Computed values

DFT-PBE run on PdCrO2 (C2/m), biaxially strained by +3% in the (001) plane, cell otherwise fixed finished: DOS near E_F (about ±0.4 eV) = 0.342 states/eV per atom, maximum local spin moment = 2.696 μ_B, ΔE vs. the undeformed cell = 18.35 meV per atom, mean in-plane stress (negative in compression) = 8.473 GPa; vs observed: unstrained PdCrO2 (delafossite, R-3m): ordered moment = 2.2 μB (single crystal, for Cr, 2 K, single-crystal neutron diffraction)
DFT-PBE run on Ta8C3N5 (Pmm2), Pmm2-type order, 42% pairs of dissimilar atoms finished: DOS near E_F (about ±0.4 eV) = 0.346 states/eV per atom, ΔE relative to the Pmmm ordered structure (58% unlike pairs) = 7.559 meV per atom